{"formula": "beta-GaN", "case": "at 4 GPa", "xc": "GFN1-xTB (tight binding)", "volume [A^3/atom]": 12.4, "experiment": "GaN (P63mc) at ambient pressure: volume = 11.52 Å³/atom (diffraction)"}
{"formula": "K2PbSnBr6", "sg": "P4/m", "case": "at 4 GPa", "xc": "LDA", "volume [A^3/atom]": 30.8}
{"formula": "ordered Hg0.5Zn0.5S", "sg": "P3m1", "case": "-1.6% uniaxial strain along [0001]", "xc": "PW91", "volume [A^3/atom]": 23.0}
{"formula": "As3Ga2In4P3", "sg": "Cm", "case": "-1% uniaxial strain along [001]", "xc": "r²SCAN", "volume [A^3/atom]": 25.0}
{"formula": "AlCOSc", "sg": "P6_3mc", "xc": "MACE-MPA-0 (machine-learned potential)", "volume [A^3/atom]": 11.7, "experiment": "AlCOSc (R-3m): volume = 11.55 Å³/atom (293 K, diffraction)"}
{"formula": "AuInSe2", "sg": "P-4m2", "xc": "LDA", "volume [A^3/atom]": 27.1}
{"formula": "PtRe2RuSi2", "sg": "Pmn2_1", "case": "+1.6% biaxial strain in the (010) plane", "xc": "MACE-MPA-0 (machine-learned potential)", "volume [A^3/atom]": 13.9}
{"formula": "ordered Hg0.25Zn0.75S0.5Se0.5", "sg": "Amm2", "case": "+2% biaxial strain in the (010) plane", "xc": "PBEsol", "volume [A^3/atom]": 22.7}
{"formula": "Mg4N", "sg": "Pm-3m", "xc": "revPBE", "volume [A^3/atom]": 17.9}
{"formula": "cubic perovskite CaMoO3", "sg": "Pm-3m", "case": "at 2 GPa", "xc": "rev-vdW-DF2", "volume [A^3/atom]": 12.2, "experiment": "CaMoO3 (Pnma) at ambient pressure: volume = 11.84 Å³/atom (diffraction)"}
{"formula": "zinc-blende SZn", "xc": "Stillinger-Weber (force field)", "volume [A^3/atom]": 19.7, "experiment": "volume = 20.51 Å³/atom (diffraction)"}
{"formula": "simple cubic Ge", "sg": "Pm-3m", "xc": "PET-OMAD-S (machine-learned potential)", "volume [A^3/atom]": 18.9, "experiment": "Ge (Fd-3m): volume = 22.63 Å³/atom (298 K, diffraction)"}
{"formula": "GeTe", "sg": "F-43m", "xc": "rev-vdW-DF2", "volume [A^3/atom]": 37.8, "experiment": "GeTe (Fm-3m): volume = 26.81 Å³/atom (diffraction)"}
{"formula": "B2 AlTi", "xc": "PBE", "volume [A^3/atom]": 16.2}
{"formula": "ordered PbZr0.5Hf0.5Se3", "sg": "Cm", "xc": "rSCAN", "volume [A^3/atom]": 32.0}
{"formula": "Pb3SeTe2", "sg": "P-3m1", "xc": "PET-OMat-S (machine-learned potential)", "volume [A^3/atom]": 33.5}
{"formula": "ordered Cd0.5Hg0.5S", "sg": "P3m1", "case": "-2% uniaxial strain along [11-20]", "xc": "PBEsol", "volume [A^3/atom]": 25.0}
{"formula": "ordered MnSi0.25Ge0.75", "sg": "R3", "case": "+3% biaxial strain in the (11-20) plane", "xc": "PBE", "volume [A^3/atom]": 13.6}
{"formula": "CrMoN3F3", "sg": "Cm", "xc": "PET-OMat-S (machine-learned potential)", "volume [A^3/atom]": 15.2}
{"formula": "ordered Mg0.5Zn0.5O", "sg": "Fmm2", "xc": "MACE-MPA-0 (machine-learned potential)", "volume [A^3/atom]": 12.3}
{"formula": "GeCSi6", "sg": "Cm", "xc": "PET-MAD-S 1.6 (machine-learned potential)", "volume [A^3/atom]": 18.1}
{"formula": "Co4Pd3Ni", "sg": "Amm2", "case": "-3% biaxial strain in the (001) plane", "xc": "EAM (force field)", "volume [A^3/atom]": 12.4}
{"formula": "ordered PbTi0.5Hf0.5O3", "sg": "Pmm2", "xc": "LDA", "volume [A^3/atom]": 13.0}
{"formula": "ordered Ga0.5Al0.5P", "sg": "Pmn2_1", "case": "-3% biaxial strain in the (001) plane", "xc": "PET-OMAD-S+D3(BJ) (machine-learned potential)", "volume [A^3/atom]": 19.2}
{"formula": "rhombohedral Bi", "sg": "R-3m", "xc": "PBEsol", "volume [A^3/atom]": 34.4, "experiment": "volume = 35.38 Å³/atom (diffraction)"}
{"formula": "Sb2TiAlO6", "sg": "Pmm2", "case": "at 2.5 GPa", "xc": "PET-OMat-S (machine-learned potential)", "volume [A^3/atom]": 12.3}
{"formula": "MgNSbSi", "sg": "P3m1", "xc": "PBEsol", "volume [A^3/atom]": 19.6}
{"formula": "CaHf2S6W2", "sg": "P4/mmm", "xc": "PBEsol", "volume [A^3/atom]": 19.0}
{"formula": "rock-salt NW", "xc": "PBE", "volume [A^3/atom]": 10.3, "experiment": "NW (P-6m2): volume = 10.23 Å³/atom (diffraction)"}
{"formula": "CuO2Sc", "sg": "P4/mmm", "xc": "PBE", "volume [A^3/atom]": 10.7, "experiment": "CuO2Sc (P63/mmc): volume = 12.79 Å³/atom (250 K, diffraction)"}
{"formula": "ordered Cd0.2Zn0.8S", "sg": "I-4m2", "case": "+1% biaxial strain in the (110) plane", "xc": "PBE", "volume [A^3/atom]": 21.4}
{"formula": "S2Se3TeZn6", "sg": "C2", "xc": "PET-OMAD-S (machine-learned potential)", "volume [A^3/atom]": 22.1}